First-principles data

formula, symmetry, method, remark, atomic volume [Å³ per atom], lab value
BaInAlGe2, P3m1, r2SCAN+SOC, -, 26.8, -
Cs2AuCuSe2, C2/m, LDA, -, 34.8, -
Ni6SiGa, P4/mmm, HSE, doubtful, 11.0, -
In2Al2N3As, Cmm2, HSE, -, 15.3, -
ordered Hf0.5Ti0.5Ge2, Amm2, GGA-PBEsol, -, 16.6, -
SrCaMgPSb, Cmc21, PET-MAD-S 1.6 (machine-learned potential), -, 28.5, -
ZnSiO3, R3c, rigid-ion Morse (force field), -, 8.9, ZnSiO3 (C2/c): volume 11.05 Å³/atom (diffraction)
Ti2N2O, I4/mmm, LDA, -, 13.6, -